DFT results

| formula | space group | system | experiment | theory | remark | result |
|---|---|---|---|---|---|---|
| Ag2LaMgZn2 | P-3m1, #164 | - | - | HSE06 | - | electronic density of states near the Fermi level (within about 0.2 eV) 0.570 states/eV per atom; single-crystal elastic constant C11 113.0 GPa; single-crystal elastic constant C12 50.57 GPa; single-crystal elastic constant C13 37.26 GPa; single-crystal elastic constant C33 86.43 GPa; single-crystal elastic constant C44 -1.49 GPa |
| Co4Ge3La2Zn | P-4m2, #115 | - | - | MACE-MPA-0 (machine-learned potential) | - | Voigt–Reuss–Hill shear modulus 38.15 GPa; Hill-averaged Young's modulus 101.9 GPa; single-crystal elastic constant C11 151.7 GPa; single-crystal elastic constant C12 54.63 GPa; single-crystal elastic constant C13 96.17 GPa; single-crystal elastic constant C33 146.7 GPa |
| Mg2ScTaO6 | R3 | +1.5% biaxial strain in the (0001) plane, other dimensions held | - | PBEsol | - | softest optical mode frequency at q = 0 (negative if unstable) 183.4 cm⁻¹; ε∞ (isotropic average) 4.371; long-wavelength refractive index n∞ averaged over polarisation directions 2.091; birefringence n∥ − n⊥ relative to the optic axis -0.041 |
| GePTa | P4/nmm, #129 | - | - | HSE06 | - | compression modulus 179 GPa |
| BrI2Li2Na | I4/mmm, #139 | at 4 GPa | - | r²SCAN | - | volume change -13.01 % |
| WMoPt2 | Pmmm | - | - | PET-OMAD-S (machine-learned potential) | - | formation energy from the elements -0.26 eV/atom |
| CsPbBr3 | R-3c | -3% biaxial strain in the (0001) plane | - | MACE-MPA-0+D3(BJ) (machine-learned potential) | - | E(ε) − E(0) 6.959 meV per atom; mean in-plane stress (negative in compression) -0.863 GPa |
| β-gallium(II) sulfide | - | uniaxial ε_[11-20] = +3%, ε⊥ = 0 | unstrained GaS (β, P63/mmc): highest zone-centre phonon 360.6 cm⁻¹ (single crystal, 298 K, A1g, highest Raman-active mode, Raman scattering) | SevenNet-0+D3(BJ) (machine-learned potential) | without LO-TO splitting | maximum zone-center phonon frequency (no LO-TO splitting) 322 cm⁻¹ |
| lithium phosphate (Li3PO4) | P-43m, #215 | - | Li3PO4 (Pnma): volume 9.85 Å³/atom (diffraction) | revTPSS | - | atomic volume 15.2 Å³/atom |
| AsLa3S2 | Immm, #71 | - | - | SevenNet-0 (machine-learned potential) | - | compression modulus 76 GPa |
| ScPdAuZn | F-43m | - | - | PBEsol | - | formation energy from the elements -0.70 eV/atom |
| Fr2WOCl5 | I4mm | +1% biaxial strain in the (001) plane | - | r²SCAN | - | unit-cell parameter a 7.321 Å; ρ 4.777 g/cm^3; average nearest-neighbor distance 2.545 Å |